DFT results

crystal	space group	system	theory	remark	result	measured
InAl$_{3}$N$_{3}$Sb	Cm	-	r2SCAN+SOC	doubtful: it includes the strain energy of another functional's geometry	formation energy from the elements -0.74 eV per atom	-
CuBiTe$_{2}$	I$\bar{4}$2d	-	DFT-HSE06	-	calculated E$_{gap}$ 0.45 eV	-
Mg$_{3}$Hg$_{4}$Se$_{2}$Te$_{5}$	R3m	-	DFT-HSE06	-	formation energy from the elements -0.67 eV per atom	-
CaP$_{2}$O$_{4}$	I4/mmm	-	DFT-HSE06	doubtful: it includes the strain energy of another functional's geometry	formation energy from the elements -1.57 eV per atom	-
Pt$_{3}$In	I4/mmm	+0.8% uniaxial strain parallel to [110]	DFT-HSE06	-	cell volume per atom 16.3 Å³/atom	unstrained Pt3In (Pm-3m): volume 15.86 Å³/atom (diffraction)
NbIrGa$_{5}$	P4/mmm	at 10 GPa	PET-OMat-S (machine-learned potential)	-	cell volume per atom 15.7 Å³/atom	-
Pt$_{2}$S$_{2}$SeTe	P2$_{1}$/m	at 2 GPa	r2SCAN+D3(BJ)	-	a 4.989 Å; b 3.722 Å; lattice parameter c 12.83 Å; ρ 9.216 g cm⁻³; average nearest-neighbour interatomic distance 2.451 Å; shortest bond length from Te to its first coordination sphere 2.614 Å	-
NaSe	Cmce	-	DFT-PBEsol	-	transverse sound velocity v$_{t}$ of the polycrystalline aggregate 1.643 km/s; θ$_{D}$ from elastic constants 191.2 K	-